Computed values

We ran GGA-PBEsol on GaCd2CuSe4 (I-4) (-1.2% equibiaxial strain in (110)) and found that its strain energy per atom is 2.135 meV/atom and its average in-plane normal stress (+ tensile, − compressive) is -1.161 GPa.
When Be2Si2P3Bi (C2) is calculated with HSE, the calculated density is 4.179 g/cm3, the nearest-neighbor distance averaged over all atoms is 2.232 Å, the lattice parameter a is 11.80 Å, the b-axis lattice constant is 5.306 Å, the c lattice constant is 5.327 Å and the angle between the a and c axes of the conventional cell is 116.3 deg.
When MgCa2O3 (P-3m1) is calculated with QSGW, the calculated minimum vertical band gap is 7.795 eV.
We ran r²SCAN+D3(BJ) on Al3Ga3P2As4 (P3m1) and found that its electron effective mass is 0.18 m_0.
When PtTaSe3Te (Cm) is calculated with rVV10, the formation energy from the elements is -0.41 eV atom⁻¹.
When VTe2 (P-3m1) is calculated with BEEF-vdW (remark: doubtful: it relaxed to a cell whose proportions differ from the given one's by over 8%), the volume is 27.4 Å³/atom. In the lab, VTe2 (C2/m) shows a volume of 24.47 Å³/atom (diffraction).
We ran GFN1-xTB (tight binding) on Ni3PdSi8 (Pm-3m) and found that its volume is 15.5 Å³/atom.
We ran HSE on RhMnHf2 (P4/mmm) (remark: without LO-TO splitting) and found that its highest optical phonon frequency at Γ is 255 cm-1.
We ran evGW0@r²SCAN on chalcopyrite AlCuSe2 (I-42d) and found that its calculated band gap is 2.04 eV. Experimentally, AlCuSe2 (I-42d) has a band gap of 2.65 eV.
When W5Ta2 (R-3m) is calculated with RPA@r²SCAN, the formation energy from the elements is -0.08 eV atom⁻¹.
We ran r²SCAN on Zn2TaTi (P4/mmm) and found that its magnetization M is 0.22 μB per atom.
We ran HSE on Ir3RuSr8 (Pm-3m) (+1% strain applied along the [111] axis) and found that its calculated band gap is 0.00 eV.